In$_{3}$GaTeSe$_{3}$ in R3m, -0.8% uniaxial deformation along [11-20] / HSE06+D3 / theoretical E$_{g}$ (direct) 0.930 eV / energy difference ΔE with respect to the unstrained lattice 0.386 meV per atom / σ$_{uniaxial}$ (tensile > 0) -0.508 GPa
Cu4ZnCdGe2S2Se6 in Cm / r²SCAN / theoretical E$_{g}$ (direct) 0.240 eV
davemaoite (CaSiO$_{3}$) in Pm-3m, -1.5% isotropic strain within the (001) plane / r2SCANh / theoretical E$_{g}$ (direct) 7.195 eV / energy difference ΔE with respect to the unstrained lattice 6.042 meV per atom / average in-plane stress (tensile positive) -6.888 GPa
C$_{8}$H$_{6}$Se$_{2}$ in P2$_{1}$/c / HISS / theoretical E$_{g}$ (direct) 3.479 eV
KScTi$_{2}$O$_{6}$ in P4/mmm, pressurized to 6 GPa / rSCAN / theoretical E$_{g}$ (direct) 2.311 eV
C$_{5}$H$_{10}$N$_{10}$O$_{2}$ in P-1, pressurized to 0.5 GPa / HSE06+D3 / theoretical E$_{g}$ (direct) 4.671 eV / hole effective mass m$_{h}$* harmonically averaged over directions 4.259 m0
C7H6N4S in P-1, at 1 GPa / HSE06+D3(BJ) / theoretical E$_{g}$ (direct) 2.845 eV
W$_{3}$MoO$_{12}$ in Pmmm, biaxially strained by +1.6% in the (010) plane, cell otherwise fixed / HSE06@PBE / theoretical E$_{g}$ (direct) 1.948 eV
NaCdAsO4 in I-4 / HSEsol / theoretical E$_{g}$ (direct) 4.420 eV / hole effective mass m$_{h}$* harmonically averaged over directions 4.658 m0
C$_{6}$H$_{2}$Br$_{4}$ in P2$_{1}$/c / r2SCAN+D3(BJ) / theoretical E$_{g}$ (direct) 3.582 eV
LuScCu$_{2}$O$_{2}$Se$_{2}$ in P4mm, pressurized to 5 GPa / LC-ωPBE / theoretical E$_{g}$ (direct) 7.348 eV
C20H16Br2 in P-1, at 1.5 GPa / DFT-LDA / theoretical E$_{g}$ (direct) 3.249 eV
SnPt$_{2}$S$_{4}$Se$_{2}$ in P3m1 / r2SCANh / theoretical E$_{g}$ (direct) 1.684 eV
CdZrN$_{2}$ in I4$_{1}$/amd, +0.5% uniaxial deformation along [001] / HSE / theoretical E$_{g}$ (direct) 2.681 eV / energy difference ΔE with respect to the unstrained lattice 0.092 meV per atom / σ$_{uniaxial}$ (tensile > 0) 0.596 GPa
α-nitrogen (N), relaxed from Pa-3 / DSH / theoretical E$_{g}$ (direct) 15.09 eV [observed: N2 (Pa-3): optical gap = 8.5 eV (film, 6 K, VUV absorption)]
RuAg$_{2}$O$_{2}$F$_{4}$ in C2/m / SOGGA / theoretical E$_{g}$ (direct) 0.759 eV